DFT results

ordered SrGa1.5Al2.5 in P2, #3, pressure: 2 GPa by PBEsol -> DOS near EF (about ±0.2 eV) 0.234 states/eV per atom
ZrNbBSi in R3m, #160 by PBEsol -> DOS near EF (about ±0.2 eV) 0.371 states/eV per atom, mean magnitude of the group velocity on the Fermi surface 3.909 10⁵ m/s
ScCo4Si in P-6m2, -1.2% biaxial strain in the (0001) plane by PBE -> magnetic moment 0.68 Bohr magnetons per atom
La6CdInC2 in P4/mmm, #123, biaxially strained by +0.8% in the (110) plane by PBE -> DOS near EF (about ±0.2 eV) 0.931 states/eV per atom
AuGaF4 in Cmmm, #65 by PBE+D3(BJ) -> formation energy -1.71 eV atom⁻¹
YInO3 in R32, #155 by r2SCAN -> electron band mass 0.35 mₑ
AlW2Mo3 in Pm, #6, biaxially strained by +2% in the (100) plane by r2SCAN -> maximum distance from Mo to its first-shell neighbors 3.292 angstrom, strain perpendicular to the (100) plane -1.479 %
ZrTi3Si3Ge in Pm, #6 by PBEsol -> formation energy -0.82 eV atom⁻¹
Li2TaNbO6 in R3, #146, biaxially strained by -1% in the (0001) plane by PBEsol -> average volume per atom 10.4 Å³/atom
Fe9PtPdNi in Amm2, -3% biaxial strain in the (100) plane by PBEsol -> magnetic moment 1.99 Bohr magnetons per atom
MgVAsO6 in Cm, #8, pressure: 4.5 GPa by r2SCAN (remark: doubtful) -> hole effective mass (harmonic mean over directions) 2.499 mₑ
ordered SnS1.5Te0.5, nanosheet, at the lattice parameters of W2S3Te by PBE (remark: doubtful: the cells may differ in a second way, such as a distortion that only some of them made, so their differences needn't come from the stated change) -> ⟨dNN⟩ 2.550 angstrom, vertical height h between the lowest and highest atoms 6.117 angstrom, mean Sn-site bond distance (CN = 6) 2.803 angstrom
MnSbSe2I in C2/m, #12, biaxially strained by +1.5% in the (001) plane by PBE -> average volume per atom 28.5 Å³/atom [measured: unstrained MnSbSe2I (C2/m): volume = 27.15 Å³/atom (153 K, diffraction)]
InAlAsSb in Pmm2, #25, biaxially strained by +1.2% in the (001) plane by PET-MAD-S 1.6 (machine-learned potential) (remark: without LO-TO splitting) -> ω_max(Γ) 321 1/cm
LiCaAlF6 in P-31m, #162 by PBE0@PBE -> calculated electronic band gap 5.34 eV [measured: LiCaAlF6 (P-31c): band gap = 12.65 eV (single crystal, synchrotron VUV reflection and luminescence excitation spectra)]
demicheleite-(Br) (BiSBr) in Pnma, #62, biaxially strained by -4.5% in the (100) plane by PET-OMAD-S+D3(BJ) (machine-learned potential) -> total energy per atom referenced to zero strain 27.36 meV/atom, average in-plane stress (tensile positive) -4.374 GPa
NbGe2 in I4/mmm, #139 by r2SCAN -> wavenumber of the lowest-lying optical phonon at the Brillouin zone centre (negative if imaginary) 155.4 1/cm
PbHgS2 in P-4m2, #115 by PBE -> average volume per atom 31.5 Å³/atom
V3GeS4O in P-6m2, #187 by PBEsol -> DOS near EF (about ±0.2 eV) 0.631 states/eV per atom, spin polarization near the Fermi level 72.98 %, maximum local spin moment 1.855 μ_B
Ag2Cd in I4/mmm, #139, biaxially strained by -0.75% in the (001) plane by PBEsol (remark: without LO-TO splitting) -> ω_max(Γ) 139 1/cm
Co3RhAl4 in Im-3m, #229 by r2SCAN -> formation energy -0.69 eV atom⁻¹
LiLaBi2O7 in I-4m2, #119, +1.8% shear, axes [100] and [001] by PET-MAD-S 1.6 (machine-learned potential) -> total energy per atom referenced to zero strain 0.366 meV/atom, tangential stress 0.467 GPa
Sn2STe in P4/mmm, at 2 GPa by MACE-MPA-0 (machine-learned potential) -> wavenumber of the lowest-lying optical phonon at the Brillouin zone centre (negative if imaginary) -107.4 1/cm
Nb3V2CN4 in Amm2, #38, biaxially strained by +4.5% in the (010) plane by PBEsol -> DOS near EF (about ±0.2 eV) 0.417 states/eV per atom, total energy per atom referenced to zero strain 83.12 meV/atom, average in-plane stress (tensile positive) 28.45 GPa
NaHF2 in R-3m, #166 by GW (G₀W₀@PBE) -> calculated minimum direct band gap 11.49 eV
ordered In0.5Ga0.5N in Cm, #8, uniaxial strain ε = -1.5% along [100] by RPBE -> electron band mass 0.06 mₑ
Ta4CN in P-3, #147 by PBEsol -> D_calc 15.55 g/cc, ⟨dNN⟩ 2.155 angstrom, lattice parameter a 5.316 angstrom, unit cell dimension c 9.812 angstrom
RbLiPb2Cl6 in P4/mmm, #123, pressure: 3 GPa by RPBE -> hole effective mass (harmonic mean over directions) 0.234 mₑ
cubic CsPbF3 in Pm-3m, +1.5% biaxial strain in the (001) plane by PBE+D3(BJ) -> average volume per atom 23.5 Å³/atom [measured: unstrained CsPbF3 (Pm-3m): volume = 21.77 Å³/atom (diffraction)]
AgP2 in P21/c, #14 by rSCAN (remark: doubtful: it includes the strain energy of another functional's geometry) -> formation energy -0.04 eV atom⁻¹ [measured: formation enthalpy = -44.3 kJ/mol]
Y3GaO6 in R3 by SevenNet-0 (machine-learned potential) (remark: without LO-TO splitting) -> ω_max(Γ) 584 1/cm
AlTaO4 in P-4m2, #115 by PBE0 -> calculated minimum direct band gap 5.315 eV